First-principles data

Task: estimate the r2SCAN+rVV10 result for InAgTeSe (Cc).
Answer: net magnetization 0.00 Bohr magnetons per atom

Q: What does r2SCAN+rVV10 give for the (110) surface of Ag2HgTeBr2 (Cmc21)?
A: The surface energy σ is 0.26 J/m².

Task: estimate the r2SCAN+rVV10 result for OsBr2F2 (Cmmm).
Answer: shear modulus 17 GPa and Young's modulus 41 GPa

Q: What does r2SCAN give for the Co4SrB4(110) surface (P4_2/n)?
A: The E_vac − EF is 2.54 eV.

Q: What does r2SCAN give for the CuPd3Ca2(02-21) surface (R-3m)?
A: The E_vac − EF is 3.42 eV.

Task: estimate the r2SCAN result for the RhCrTi2(221) surface (Fm-3m).
Answer: E_vac − EF 3.80 eV

Q: What does r2SCAN give for AlCuTe2 (I-42d)?
A: The shear modulus is 27 GPa and the Young's modulus is 70 GPa.

Q: What does r2SCAN give for NaGeTaO5 (C2/c)?
A: The ΔHf is -2.50 eV atom⁻¹.

Q: What does r2SCAN give for perovskite CrTlO3?
A: The net magnetic moment per magnetic atom with unconstrained spin directions is 0.00 μ_B.

Task: estimate the r2SCAN result for the RhTi5(001) surface (Cmcm).
Answer: surface energy σ 2.08 J/m²

Q: What does r2SCAN give for Mo6BaS8 (R-3) (remark: the magnetic order is undecided)?
A: The maximum local magnetic moment is 0.17 μ_B, the saturation magnetization is 0.07 T and the Fermi-level spin polarization magnitude is 6 %.

Task: estimate the r2SCAN result for the (100) surface of ZrTiC (C2/m).
Answer: E_vac − EF 4.45 eV

Q: What does r2SCAN give for ScCo3SiC (P6/mmm)?
A: The ΔHf is -0.41 eV atom⁻¹.

Task: estimate the r2SCAN result for PtTiSi (Pnma).
Answer: bulk elastic modulus 204 GPa

Q: What does r2SCAN give for the Al2ZnAu7(102) surface (I4/mmm)?
A: The surface energy σ is 0.86 J/m².

Q: What does r2SCAN+rVV10 give for P4S9 (P2_1/c)?
A: The V/N is 24.9 Å³ per atom.
Experimentally, it has a volume of 25.03 Å³/atom (diffraction).

Task: estimate the r2SCAN result for the mu-Fe6Ta7(11-20) surface.
Answer: E_vac − EF 4.30 eV

Task: estimate the r2SCAN+rVV10 result for CaNaAs3O9 (P-1).
Answer: bulk elastic modulus 55 GPa

Task: estimate the r2SCAN result for the sodalite-type Al6Sr4O12S(111) surface (remark: may be polar).
Answer: surface energy σ 1.39 J/m²

Task: estimate the r2SCAN result for TiHf2N3 (P6_3/mmc).
Answer: bulk elastic modulus 269 GPa

Task: estimate the r2SCAN result for the (0001) surface of Ti3NbAl2 (P-3m1).
Answer: E_vac − EF 3.45 eV

Task: estimate the spin-polarised G0W0 from r2SCAN result for CuAs2O6 (C2/m).
Answer: lowest empty d level relative to the conduction band minimum (G0W0 on top of r²SCAN) 0.00 eV

Task: estimate the r2SCAN result for the (001) surface of NbMo5 (Cmmm).
Answer: surface energy σ 2.94 J/m²

Q: What does r2SCAN give for Ir4ThSr (F-43m)?
A: The calculated VBM–CBM gap is 0.00 eV.